Computed values

Calculations on Pd$_4$InBi [P$\bar{6}$m2] with PET-OMat-S (machine-learned potential) yield an elastic stiffness coefficient c$_{44}$ of 7.75 GPa, a ν (Hill average) of 0.426, an aggregate compressional wave velocity V$_P$ of 3.512 km/s, a S-wave velocity of the polycrystalline material of 1.261 km/s and an elastic Debye temperature θ$_D$ of 162.6 K.
Calculations on Na$_2$VFeO$_4$ [C2] with PBE+U yield a lattice constant a of 10.98 Å, a cell parameter along the b axis of 9.248 Å, a length of lattice vector c of 5.296 Å and a conventional-cell β of 99.30 degrees.
With GGA-PBE, we obtain for Nb2WMo [Pmm2] a lattice constant a of 3.228 Å, a cell parameter along the b axis of 4.566 Å, a length of lattice vector c of 9.168 Å, a calculated density of 11.44 g/cm3, an average nearest-neighbor distance ⟨d$_{NN}$⟩ of 2.775 Å and a shortest Nb nearest-neighbour distance of 2.786 Å.
With rev-vdW-DF2, we obtain for CuSn3O4 [Fmm2] (remark: doubtful) a conduction-band effective mass of 0.83 m0.
With r²SCAN, we obtain for CoPdGe [P3m1] a magnetic moment per atom of 0.5 μ_B/atom.
With r²SCAN, we obtain for WCS [C2/m] (at 10 GPa) a lattice constant a of 8.268 Å, a cell parameter along the b axis of 3.051 Å, a length of lattice vector c of 6.427 Å, a calculated density of 11.04 g/cm3, an average nearest-neighbor distance ⟨d$_{NN}$⟩ of 2.051 Å and a shortest W nearest-neighbour distance of 2.170 Å.
With r²SCAN+rVV10, we obtain for AlB$_2$As$_3$ [P$\bar{3}$m1] a DOS near E$_F$ (about ±0.4 eV) of 0.316 states/eV per atom.
Calculations on CoF2 [P42/mnm] with MACE-MPA-0 (machine-learned potential) (remark: not the ground state) yield a cell volume per atom of 12 Å³ per atom. As measured, it has a volume of 11.69 Å³/atom (diffraction).
With WC, we obtain for KLaTe2 [R-3m] (remark: doubtful: it includes the strain energy of another functional's geometry) a formation enthalpy of -1.5 eV atom⁻¹.
With LDA, we obtain for K2ReF4Cl2 [P4/mmm] (remark: doubtful) a DOS near E$_F$ (about ±0.2 eV) of 0.424 states/eV per atom.
With SevenNet-l3i5 (machine-learned potential), we obtain for ZrNbN$_2$ [P4/mmm] (-3.6% biaxial strain in the (110) plane, other dimensions held) a strain-induced change in total energy of 68.62 meV/atom and an average in-plane stress (σ$_{xx}$ + σ$_{yy}$)/2 (tensile > 0) of -29.48 GPa.
Calculations on wurtzite CdSe [P6$_3$mc] (+1.5% uniaxial strain along [11-20]) with GGA-PBE (remark: without LO-TO splitting) yield a highest Γ-point phonon frequency of 174 1/cm.